Computed values

HSE predicts that Al4Na2O7 (space group P-1) has a calculated least direct gap of 5.75 eV.

HSE gives CaRe2O8 (space group P213) a calculated least direct gap of 5.88 eV.

HSE06+D3 predicts that LiP2S6Sc (space group P-31c) has a calculated least direct gap of 3.10 eV, a density of 2.59 g/cm³ and an energy above competing phases of -29 meV/atom.

HSE predicts that Ag3Ba2Cu3Si3SrTe12 (space group P1) has a calculated least direct gap of 1.99 eV.

HSE gives BNTe3 (space group P321) a calculated least direct gap of 0.64 eV.

HSE predicts that CaSb2O4 (space group C2/m) has a calculated least direct gap of 4.11 eV.

HSE predicts that Ag3Au3Ge10P12 (space group C2) has a calculated least direct gap of 0.92 eV.

r2SCANh gives CaO6Ti2Zn (space group P4_2mc) a calculated least direct gap of 3.33 eV, a density of 4.73 g/cm³ and an energy above competing phases of 16 meV/atom.

r²SCAN gives As4Cd3Ga2S4Si2 (space group P-4) a calculated least direct gap of 1.54 eV.

HSE predicts that delafossite CuScO2 (space group R-3m) has a calculated least direct gap of 3.65 eV. In the lab, it shows an optical gap of 3.88 eV (3-layer polytype, powder, UV-vis absorption spectra).

HSE predicts that modified spinel Mg2O4Si has a calculated least direct gap of 6.64 eV. Experiment gives Mg2O4Si (forsterite, Pnma) a band gap of 8.8 eV (298 K, approximate value).

HSE predicts that Bi2Ge2Mg7 (space group P-4m2) has a calculated least direct gap of 0.82 eV and a density of 4.29 g/cm³.

HSE predicts that CdIn2S4 (space group Fd-3m) has a calculated least direct gap of 2.36 eV, a density of 4.81 g/cm³ and an energy above competing phases of -28 meV/atom. Experiment gives it a smallest direct gap of 2.62 eV (spinel, 300 K, allowed transition, optical) and a density of 5 g/cm³.

HSE predicts that CuCl2 (space group Pnnm) has a calculated least direct gap of 2.93 eV.

r2SCAN+U gives O6Pb2Ti (space group P4_2/mnm) a calculated least direct gap of 1.30 eV.

HSE gives ordered InAs0.6P0.4 (space group C2) a calculated least direct gap of 0.81 eV. In experiments on InAs0.6P0.4 (alloy, F-43m), the band gap is 0.79 eV (film, 77 K, photoluminescence).

HSE predicts that AsIn2PSr (space group P-3m1) has a calculated least direct gap of 0.65 eV.

HSE gives CdCl6ErRb (space group P312) (remark: 4f levels left out) a calculated least direct gap of 5.78 eV and a calculated band gap with spin-orbit coupling of 5.75 eV.

HSE predicts that Cs3BiTe3 (space group Pnma) has a calculated least direct gap of 1.73 eV and a calculated band gap with spin-orbit coupling of 1.38 eV.

r²SCAN gives CaO6Sn2Sr (space group R3) a calculated least direct gap of 3.92 eV.

HSE predicts that As2CdMg2 (space group I4_1/acd) has a calculated least direct gap of 1.49 eV.

HSE predicts that FO4Tb3 (space group C2/m) (remark: 4f levels left out) has a calculated least direct gap of 5.76 eV.

HSE gives Rb6ZnTl6Sn6 (space group R-3) a calculated least direct gap of 0.65 eV and a calculated band gap with spin-orbit coupling of 0.70 eV.

HSE gives TlBaNbO4 (space group P212121) a calculated least direct gap of 4.88 eV and a calculated band gap with spin-orbit coupling of 4.50 eV.